First-principles data

We ran LDA on beta-Co and found that its elastic constant C12 is 215.2 GPa, its elastic constant C44 is 172.8 GPa, its largest spin moment on one atom is 1.630 μB, its Poisson's ratio (Hill average) is 0.299, its longitudinal speed of sound in a polycrystal is 6.663 km/s and its transverse speed of sound in a polycrystal is 3.567 km/s. Experimentally, Co (Fm-3m) has a C12 of 160 GPa (298 K), a C44 of 92 GPa (298 K) and a Poisson's ratio of 0.337 (β (fcc), 298 K). Experimentally, Co (P63/mmc) has a longitudinal speed of sound of 5.73 km/s (298 K) and a transverse speed of sound of 3000 m/s. Experimentally, Co (cubic close-packed (fcc), nanocrystalline, Fm-3m) has an ordered moment of 1.8 μB (film, 21.6 nm, for Co, 300 K, SQUID magnetometry).

We ran PBE on fcc Ni and found that its elastic constant C12 is 158.1 GPa, its elastic constant C44 is 129.5 GPa, its largest spin moment on one atom is 0.628 μB, its transverse speed of sound in a polycrystal is 3.233 km/s and its elastic Debye temperature is 484.8 K. As measured, Ni (Fm-3m) has a C12 of 147.3 GPa (cubic, single crystal, 298 K), a C44 of 125 GPa (cubic, single crystal, 298 K), an ordered moment of 0.62 μB (for Ni, neutron scattering), a transverse speed of sound of 3000 m/s (298 K) and a Debye temperature of 440 K (calorimetric, fit at T near theta/2).